crystal & space group & case & measured & functional & remark & calculated band gap [eV] \\
\hline
tetragonal TaNb5Ru2 & I4/mmm, no. 139 & - & - & DFT-r2SCAN & - & 0.00 \\
MgAl2S4 & R-3m & - & MgAl2S4 (Pnma): band gap = 4.14 eV (single crystal, 300 K, optical energy gap) & DD-r2SCANH & - & 3.82 \\
LiVI3 & P63/mmc & - & - & DFT-HSE06 & not the ground state & 2.53 \\
cubic Sc3AlN4 & Pm-3m, no. 221 & external pressure of 15 GPa & - & DFT-HSE06 & - & 1.31 \\
tetragonal SnTiO3 & P4mm, no. 99 & - & SnTiO3 (R-3): band gap = 1.82 eV (powder, diffuse reflectance) & LDA+U & - & 1.43 \\
Ge2SeTe & R3m & - & - & r2SCAN0 & - & 1.01 \\
monoclinic RbAgZnS2 & C2/c, no. 15 & at the lattice parameters of RbNaZnS2 & unstrained RbAgZnS2 (alloy, I4/mmm): band gap = 2.05 eV (UV-vis diffuse reflectance) & DD-RSH-CAM & - & 2.74 \\
tetragonal CoRh2Pt & I-4m2, no. 119 & at the lattice parameters of RuRh2Pt & - & HSEsol & - & 0.00 \\
rhombohedral KCa2InBr6 & R3, no. 146 & - & - & DFT (LDA) & - & 3.36 \\
Pt5In & P-62m & +1.6% biaxial strain in the (0001) plane, other dimensions held & - & DFT-HSE06 & - & 0.00 \\
tetragonal DyTi2Co2 & I4/mmm, no. 139 & +1.5% axial strain in the [100] direction & - & PBEsol+U+SOC & - & 0.00 \\
orthorhombic BaMgO2 & Pmma, no. 51 & - & - & AK13 & - & 1.93 \\
tetragonal V3Ni2 & I4/mmm, no. 139 & -1% axial strain in the [001] direction & - & DFT-HSE06 & - & 0.00 \\
2H-SiC & - & -3% axial strain in the [0001] direction & unstrained SiC (2H, P63mc): band gap = 3.3 eV (298 K, indirect, approximate) & DFT-PBEsol & - & 2.12 \\
wurtzite BN & - & -1.2% axial strain in the [1-100] direction & unstrained BN (hexagonal, P63/mmc): band gap = 5.9 eV & DFT-HSE06 & - & 6.56 \\
AlB2N3 & Cmc21 & +1% biaxial strain in the (001) plane & - & B3LYP & - & 6.33 \\
tetragonal SnGe7C2 & I-4m2, no. 119 & ε_biax = +2% in the (100) plane & - & DFT-HSE06 & - & 0.00 \\
tetragonal AgHg2GaTe4 & I-42m, no. 121 & - & - & r2SCAN0 & - & 1.42 \\
tetragonal LaYV2O8 & I-4, no. 82 & ε_biax = -2% in the (100) plane & - & optB88-vdW & - & 2.78 \\
chalcopyrite ZnSnAs2 & - & - & band gap = 0.7 eV & HSE12s & - & 0.85 \\
Sc2NbAlC & P4/mmm & on the lattice of Sc2ZrAlC & - & DFT (LDA) & - & 0.00 \\
wurtzite BeO & - & -1% axial strain in the [11-20] direction & unstrained BeO (wurtzite, P63mc): band gap = 10.6 eV & DD-r2SCANH & - & 11.58 \\
orthorhombic Ca2MgS3 & Immm, no. 71 & - & - & DD-PBE0 & - & 4.10 \\
tetragonal Ba4Hf3O10 & I4/mmm, no. 139 & external pressure of 8 GPa & - & r2SCAN0 & - & 6.40 \\
tetragonal Cs2GeCl5Br & I4mm, no. 107 & - & - & vdW-DF-cx & - & 1.97 \\
tetragonal SiTe2 & I-42d, no. 122 & [001] axis strained by +1.6%, remaining dimensions unchanged & - & r2SCANh & - & 1.89 \\
rhombohedral SnZnTe2 & R3m, no. 160 & external pressure of 1 GPa & - & N12-SX & - & 0.51 \\
monoclinic Co2SbAsO2 & P21, no. 4 & - & - & DFT-HSE06 & - & 1.99 \\
hexagonal NaGeSb & P63mc, no. 186 & ε_biax = +2% in the (0001) plane & - & DFT (LDA) & - & 0.00 \\
orthorhombic Hf3RuN4 & Cmmm, no. 65 & - & - & DFT-r2SCAN & - & 0.00 \\
trigonal ZnS & P3m1, no. 156 & ε_biax = +1.6% in the (0001) plane & unstrained ZnS (cubic, F-43m): band gap = 3.8 eV (single crystal) & GW (G₀W₀@PBE) & - & 3.19 \\
tetragonal NbB2 & I41/amd, no. 141 & - & NbB2 (phase not stated): band gap = 0 eV (metallic, no gap) & DFT (LDA) & - & 0.00 \\